| formula | symmetry | theory | mean atomic volume [A^3/atom] | lab value |
|---|---|---|---|---|
| Co2Si2TaV | Pmn2_1, orthorhombic | r2SCAN | 12.4 | - |
| BiInK | P4/nmm, tetragonal | r2SCAN+rVV10 | 37.4 | - |
| YP3N6 | Fdd2 | HSE06 | 12.5 | - |
| CaN2O2Y3 | I4/mmm, tetragonal | r2SCAN | 14.2 | - |
| BaCu3LaSb4Th | I2_12_12_1, orthorhombic | r2SCAN+rVV10 | 24.4 | - |
| BCoV | P-62m, hexagonal | PBEsol | 9.2 | - |
| ordered Ga0.4Al0.6 | R-3m, rhombohedral | revTPSS | 16.4 | - |
| Ag4Li5Sb3 | P3m1, trigonal | r2SCAN | 18.5 | - |
| P2ReTa | P-6m2, hexagonal | r2SCAN | 14.8 | - |
| AlAsSZn | R3m, rhombohedral | HSE06 | 21.5 | - |
| CF7N | R3m, rhombohedral | r2SCAN+rVV10 | 13.9 | - |
| As2Cs2CuRh2S2Zn | P-4m2, tetragonal | r2SCAN | 23.3 | - |
| TbNbO4 | P2/c | r2SCAN | 12.3 | TbNbO4 (C2/c): volume = 12.99 Å³/atom (296 K, diffraction) |
| CaGe | Cmcm | PBEsol | 24.0 | - |
| Fe2Ga3N5 | Imm2, orthorhombic | r2SCAN | 11.3 | - |
| Ag3Ge3P6SiSn | I222, orthorhombic | r2SCAN+rVV10 | 20.1 | - |
| scandium disilicate | P2_1/c, monoclinic | r2SCAN+rVV10 | 11.3 | Sc2Si2O7 (C2/m): volume = 11.47 Å³/atom (diffraction) |
| Pt4Ge3As2Te3 | R3 | r2SCAN+rVV10 | 19.9 | - |
| Ca5Co2Sc2O12 | C2 | r2SCAN+U | 12.2 | - |
| Ru2ThY2 | C2/c, monoclinic | r2SCAN | 23.6 | - |
| AlBi2FeO6 | P2_1, monoclinic | r2SCAN | 12.8 | - |
| H2PPd6 | Cmcm, orthorhombic | r2SCAN | 12.1 | - |
| GeSbTe3 | R-3, rhombohedral | r2SCAN+rVV10 | 32.7 | - |
| C2N2Nb2TaTi | R-3m, rhombohedral | r2SCAN | 10.9 | - |